First-principles data

Compound & Symmetry & Case & Method & Remark & Result & lab value \\
\hline
Hf3InN4 & Pm-3m & - & PBE & doubtful: the average over energy may be far from the value at the Fermi level itself, and can even change the other way & density of states within about 0.2 eV of the Fermi energy 0.277 states/eV per atom & - \\
ordered Sn$_{0.25}$Si$_{0.25}$Ge$_{0.5}$ & I-42d & (001) biaxial strain, ε = -2% & PET-MAD-S 1.6 (machine-learned potential) & - & E(ε) − E(0) 6.479 meV atom⁻¹; mean biaxial stress (tension positive) -2.147 GPa & - \\
Sb2S3 & - & sheet & PW91 & - & lowest zone-center optical phonon frequency (negative if imaginary) 49.73 cm⁻¹ & - \\
AlB$_{3}$N$_{2}$As$_{2}$ & R3m & - & SCAN & - & density of states within about 0.2 eV of the Fermi energy 0.056 states/eV per atom & - \\
Ta$_{3}$W & P4/mmm & - & PET-OMat-S (machine-learned potential) & - & formation energy from the elements 0.0 eV/atom & - \\
rock-salt zirconium mononitride & - & - & PBEsol & - & density of states within about 0.2 eV of the Fermi energy 0.328 states/eV per atom; average Fermi velocity 10.31 10⁵ m/s; Voigt–Reuss–Hill shear modulus 160.2 GPa; VRH Young's modulus 401.3 GPa; elastic constant C$_{11}$ 589.5 GPa; elastic constant C$_{12}$ 110.6 GPa & shear modulus = 153 GPa (rock salt, average shear modulus), Young's modulus = 510 GPa (fcc), C11 = 471 GPa (rock salt), C12 = 88 GPa (295 K, neutron scattering) \\
GaB5N3P3 & Amm2 & - & PBE+D3(BJ) & - & calculated smallest valence-to-conduction band gap at the same k-point 0.514 eV & - \\
ordered In$_{0.75}$Ga$_{0.25}$P$_{0.5}$As$_{0.5}$ & Amm2 & P = 0.5 GPa & PBEsol & - & cell volume per atom 25 Å³ per atom & - \\
Ti & P6/mmm & +3% biaxial strain in the (10-10) plane & MEAM (force field) & without LO-TO splitting & highest phonon wavenumber at q = 0 (without LO–TO splitting) 207 cm⁻¹ & - \\
Ga$_{2}$Zn$_{3}$Pt$_{3}$ & Pmm2 & - & PET-OMat-S (machine-learned potential) & - & lowest zone-center optical phonon frequency (negative if imaginary) 34.12 cm⁻¹ & - \\
Mo$_{3}$NaSe$_{3}$ & P6$_{3}$/m & (11-20) biaxial strain, ε = -1% & SevenNet-0 (machine-learned potential) & - & cell volume per atom 22 Å³ per atom & - \\
ReMo$_{3}$S$_{5}$Se$_{3}$ & Pm & ε_[010] = -1%, uniaxial & GFN1-xTB (tight binding) & doubtful: it relaxed to a cell whose proportions differ from the given one's by over 8% & cell volume per atom 18 Å³ per atom & - \\